{"formula": "MgScAlTe4", "sg": "#82", "xc": "SevenNet-0 (machine-learned potential)", "volume per atom [Å³/atom]": 35}
{"formula": "RhCo6Pt", "sg": "#187", "xc": "DFT-PBEsol", "volume per atom [Å³/atom]": 12}
{"formula": "LaSb", "sg": "#123", "xc": "OFR2", "volume per atom [Å³/atom]": 30, "experimental value": "LaSb (Fm-3m): volume = 34.17 Å³/atom (diffraction)"}
{"formula": "ordered Mg0.5Zn0.5HfPt2", "sg": "#166", "case": "uniaxial strain ε = +2.4% along [0001]", "xc": "DFT-r2SCAN", "volume per atom [Å³/atom]": 17}
{"formula": "Sr2PtNi3", "sg": "#166", "xc": "DFT-r2SCAN", "DOS near E_F (about ±0.2 eV) [states/eV per atom]": 0.816, "Voigt–Reuss–Hill shear modulus [GPa]": 37.82, "Hill-averaged Young's modulus [GPa]": 100.3, "elastic stiffness c11 [GPa]": 145.3, "elastic stiffness c12 [GPa]": 68.74, "elastic stiffness c13 [GPa]": 71.80}
{"formula": "TaTiPt10", "sg": "#12", "xc": "DFT-r2SCAN", "D_calc [g/cm³]": 19.58, "avg. NN distance r_NN [Å]": 2.726, "a [Å]": 7.829, "b-axis lattice constant [Å]": 8.001, "cell parameter along the c axis [Å]": 6.217, "conventional unit-cell parameter β [°]": 108.3}
{"formula": "FeCu2Au", "sg": "#166", "case": "cell parameters taken from FePd2Au", "xc": "PBEsol+SOC", "DOS near E_F (about ±0.2 eV) [states/eV per atom]": 0.690, "largest on-site spin moment [μB]": 2.832, "largest single-atom μ_orb (magnitude) [μB]": 0.086}
{"formula": "ScInCS", "sg": "#10", "xc": "DFT-r2SCAN", "DOS near E_F (about ±0.2 eV) [states/eV per atom]": 0.115}
{"formula": "Ca2ZnSO6", "sg": "R-3", "xc": "DFT-HSE06", "calculated lowest direct bandgap [eV]": 4.042, "harmonic mean of the directional hole effective masses [mₑ]": 1.860}
{"formula": "SiP2O6F2", "sg": "#147", "xc": "PBE0", "calculated energy band gap [eV]": 9.3}
{"formula": "LiNbO3-type MgTiO3", "sg": "#161", "case": "(0001)-plane biaxial strain: -1%", "xc": "DD-RSH-CAM", "calculated lowest direct bandgap [eV]": 6.900, "experimental value": "unstrained MgTiO3 (R-3): band gap = 3.7 eV (298 K)"}
{"formula": "Sc2CoAl4Ge2", "sg": "#139", "case": "(100)-plane biaxial strain: -1.2%", "xc": "PET-OMat-S (machine-learned potential)", "volume per atom [Å³/atom]": 17}